First-principles data

When Rb₂TaSCl₅ (space group #107) is calculated with rev-vdW-DF2, the volume is 27.7 Å³/atom. We ran GGA-PBEsol on L10 PdCu and found that its volume is 13.0 Å³/atom. When PdCu (Pm-3m) is measured, the volume is 13.34 Å³/atom (diffraction).